DFT results

CsCl-type RhY by PET-OMAD-S (machine-learned potential) => energy of formation -0.82 eV per atom [experimental value: formation enthalpy = -152 kJ/mol, or -0.789 eV/atom]
SnPb₂S₂Se (space group P-3m1, No. 164) by LDA => energy of formation -0.55 eV per atom